HSE06 gives LaHSe (P63/mmc) a calculated band gap of 2.9 eV. r2SCAN gives tetragonal BiPa2O2 (I4/mmm) a calculated band gap of 0.0 eV. HSE06 predicts that Cs2Se3S2 (P212121) has a calculated band gap of 1.3 eV. HSE06 predicts that tetragonal K7O2Br3 (I4/mmm) has a calculated band gap of 2.2 eV. r2SCAN gives tetragonal Li2PdAg2 (I4/mmm) a calculated band gap of 0.0 eV. HSE06 predicts that orthorhombic Ca3GeO (C2221) has a calculated band gap of 1.0 eV. When Ca3GeO (Imma) is measured, the band gap is 0.8 eV (powder, diffuse reflectance). optB86b-vdW gives trigonal HfZrOCl2 (P3m1) a calculated band gap of 0.0 eV. G0W0 with spin-orbit coupling gives monoclinic SbAsO4 (P21/m) a calculated band gap of 5.6 eV.